Calculations on Ce(AsO4)Br [C2/m] with r2SCAN shifted to the HSE06 gap yield a refractive index at long wavelengths of 2.30, an electronic permittivity of 5.27, a refractive index at 589 nm of 2.42, a birefringence at long wavelengths of 0.454, a birefringence at 589 nm of 0.475 and an onset of direct absorption at 1 per μm of 1.63 eV.
With r2SCAN+rVV10 shifted to the HSE06 gap, we obtain for TlAgTcBr6 [P312] a refractive index at long wavelengths of 2.29, an electronic permittivity of 5.26, a refractive index at 589 nm of 2.65, a birefringence at long wavelengths of 0.035, a birefringence at 589 nm of 0.148 and an onset of direct absorption at 1 per μm of 1.87 eV.
With r2SCAN+rVV10 shifted to the HSE06 gap, we obtain for C11H14N2O5 [P21] a refractive index at long wavelengths of 1.64, an electronic permittivity of 2.70, a refractive index at 589 nm of 1.67, a birefringence at long wavelengths of 0.065, a birefringence at 589 nm of 0.074 and a Abbe number of 34.
Calculations on C$_4$H$_{20}$I$_8$N$_2$O$_4$Sb$_2$ [P2$_1$/c, no. 14] with r2SCAN shifted to the HSE06 gap+SOC yield a refractive index at long wavelengths of 2.29, an electronic permittivity of 5.22, a refractive index at 589 nm of 2.62, a birefringence at long wavelengths of 0.036, a birefringence at 589 nm of 0.052 and an onset of direct absorption at 1 per μm of 2.35 eV.
Calculations on TiAt2Br [Amm2] with r2SCAN+rVV10 shifted to the HSE06 gap yield a refractive index at long wavelengths of 2.56, an electronic permittivity of 6.54, a refractive index at 589 nm of 2.94, a birefringence at long wavelengths of 0.492, a birefringence at 589 nm of 0.844 and an onset of direct absorption at 1 per μm of 1.61 eV.
With r2SCAN+rVV10 shifted to the HSE06 gap, we obtain for CuInSiTe$_4$ [I$\bar{4}$, no. 82] a refractive index at long wavelengths of 3.05, an electronic permittivity of 9.30, a refractive index at 589 nm of 3.83, a birefringence at long wavelengths of 0.057, a birefringence at 589 nm of 0.131 and an onset of direct absorption at 1 per μm of 1.93 eV.
Calculations on Ba$_4$BiTe$_2$Br [I4/mmm, no. 139] with r2SCAN+rVV10 shifted to the HSE06 gap yield a refractive index at long wavelengths of 2.56, an electronic permittivity of 6.55, a refractive index at 589 nm of 2.74, a birefringence at long wavelengths of 0.079, a birefringence at 589 nm of 0.128 and an onset of direct absorption at 1 per μm of 1.08 eV.
With r2SCAN+U shifted to the HSE06 gap, we obtain for Ba3La7Cr7Ti3O30 [P1] a refractive index at long wavelengths of 2.23, an electronic permittivity of 4.98, a refractive index at 589 nm of 2.30, a birefringence at long wavelengths of 0.022, a birefringence at 589 nm of 0.025 and a Abbe number of 24.
With r2SCAN shifted to the HSE06 gap, we obtain for Li2GaAlSe4 [I-4] a refractive index at long wavelengths of 2.24, an electronic permittivity of 5.03, a refractive index at 589 nm of 2.35, a birefringence at long wavelengths of 0.014, a birefringence at 589 nm of 0.025 and a Abbe number of 16.
Calculations on NaCuZr$_2$F$_{11}$ [P$\bar{1}$, no. 2] with r2SCAN shifted to the HSE06 gap yield a refractive index at long wavelengths of 1.45, an electronic permittivity of 2.10, a refractive index at 589 nm of 1.46, a birefringence at long wavelengths of 0.033, a birefringence at 589 nm of 0.034 and a Abbe number of 93.
With r2SCAN shifted to the HSE06 gap, we obtain for Y$_3$ZrO$_6$ [R$\bar{3}$, no. 148] a refractive index at long wavelengths of 2.72, an electronic permittivity of 7.39, a birefringence at long wavelengths of 1.354, a birefringence at 589 nm of 1.538, an onset of direct absorption at 1 per μm of 1.08 eV and a theoretical onset above band gap of 0.63 eV.
Calculations on K3Pb2USe6 [C2/m] with r2SCAN+rVV10 shifted to the HSE06 gap yield a refractive index at long wavelengths of 2.56, an electronic permittivity of 6.58, a refractive index at 589 nm of 2.96, a birefringence at long wavelengths of 0.286, a birefringence at 589 nm of 0.587 and an onset of direct absorption at 1 per μm of 2.09 eV.
Calculations on TlNpSnBr$_6$ [P$\bar{3}$1c, no. 163] with r2SCAN+rVV10 shifted to the HSE06 gap yield a refractive index at long wavelengths of 1.96, an electronic permittivity of 3.84, a refractive index at 589 nm of 2.02, a birefringence at long wavelengths of 0.021, a birefringence at 589 nm of 0.021 and a Abbe number of 22.
Calculations on CsLiOsH$_6$ [Cm, no. 8] with r2SCAN shifted to the HSE06 gap yield a refractive index at long wavelengths of 1.94, an electronic permittivity of 3.78, a refractive index at 589 nm of 2.04, a birefringence at long wavelengths of 0.188, a birefringence at 589 nm of 0.322 and an onset of direct absorption at 1 per μm of 3.00 eV.
Calculations on K2SeS5 [P1] with r2SCAN+rVV10 shifted to the HSE06 gap yield a refractive index at long wavelengths of 2.20, an electronic permittivity of 4.85, a refractive index at 589 nm of 2.55, a birefringence at long wavelengths of 0.300, a birefringence at 589 nm of 0.544 and an onset of direct absorption at 1 per μm of 2.33 eV.
Calculations on RbSF$_5$ [Pnma, no. 62] with r2SCAN shifted to the HSE06 gap yield a refractive index at long wavelengths of 1.49, an electronic permittivity of 2.23, a refractive index at 589 nm of 1.51, a birefringence at long wavelengths of 0.112, a birefringence at 589 nm of 0.119 and a Abbe number of 59.
Calculations on RbPdRhF6 [Imma] with r2SCAN shifted to the HSE06 gap yield a refractive index at long wavelengths of 1.70, an electronic permittivity of 2.90, a refractive index at 589 nm of 1.76, a birefringence at long wavelengths of 0.022, a birefringence at 589 nm of 0.037 and a Abbe number of 15.
With r2SCAN+rVV10 shifted to the HSE06 gap, we obtain for antimony arsenide (SbAs) [P2$_1$3, no. 198] a refractive index at long wavelengths of 4.65, an electronic permittivity of 21.6, a refractive index at 589 nm of 5.33, an onset of direct absorption at 1 per μm of 1.44 eV, a theoretical onset above band gap of 0.60 eV and an onset of direct absorption at 10 per μm of 1.51 eV. As measured, SbAs (alloy, R3m) has an electronic permittivity of 41.6 (Drude fit to room-temperature infrared reflectivity).
Calculations on K2Be2SnF8 [R-3m] with r2SCAN shifted to the HSE06 gap yield a refractive index at long wavelengths of 1.56, an electronic permittivity of 2.42, a refractive index at 589 nm of 1.57, a birefringence at long wavelengths of 0.002, a birefringence at 589 nm of 0.007 and a Abbe number of 42.
With r2SCAN shifted to the HSE06 gap+SOC, we obtain for Bi$_2$OSe$_2$ [Ibam, no. 72] a refractive index at long wavelengths of 3.89, an electronic permittivity of 15.1, a refractive index at 589 nm of 4.86, a birefringence at long wavelengths of 0.727, a birefringence at 589 nm of 1.324 and an onset of direct absorption at 1 per μm of 1.29 eV.
With r2SCAN+rVV10 shifted to the HSE06 gap, we obtain for Lu2Se3 [Fddd] a refractive index at long wavelengths of 2.59, an electronic permittivity of 6.70, a refractive index at 589 nm of 2.81, a birefringence at long wavelengths of 0.010, a birefringence at 589 nm of 0.004 and an onset of direct absorption at 1 per μm of 2.86 eV.
With r2SCAN+rVV10 shifted to the HSE06 gap, we obtain for C$_4$H$_8$Cl$_3$NO [Cc, no. 9] a refractive index at long wavelengths of 1.62, an electronic permittivity of 2.62, a refractive index at 589 nm of 1.64, a birefringence at long wavelengths of 0.126, a birefringence at 589 nm of 0.134 and a Abbe number of 49.
With r2SCAN shifted to the HSE06 gap+SOC, we obtain for AgBiOSe [P4/nmm, no. 129] a refractive index at long wavelengths of 3.40, an electronic permittivity of 11.5, a refractive index at 589 nm of 4.11, a birefringence at long wavelengths of 0.173, a birefringence at 589 nm of 0.243 and an onset of direct absorption at 1 per μm of 1.20 eV.
Calculations on Tl$_2$CeBr$_6$ [R$\bar{3}$, no. 148] with r2SCAN+rVV10 shifted to the HSE06 gap yield a refractive index at long wavelengths of 2.11, an electronic permittivity of 4.46, a refractive index at 589 nm of 2.28, a birefringence at long wavelengths of 0.063, a birefringence at 589 nm of 0.087 and an onset of direct absorption at 1 per μm of 2.54 eV.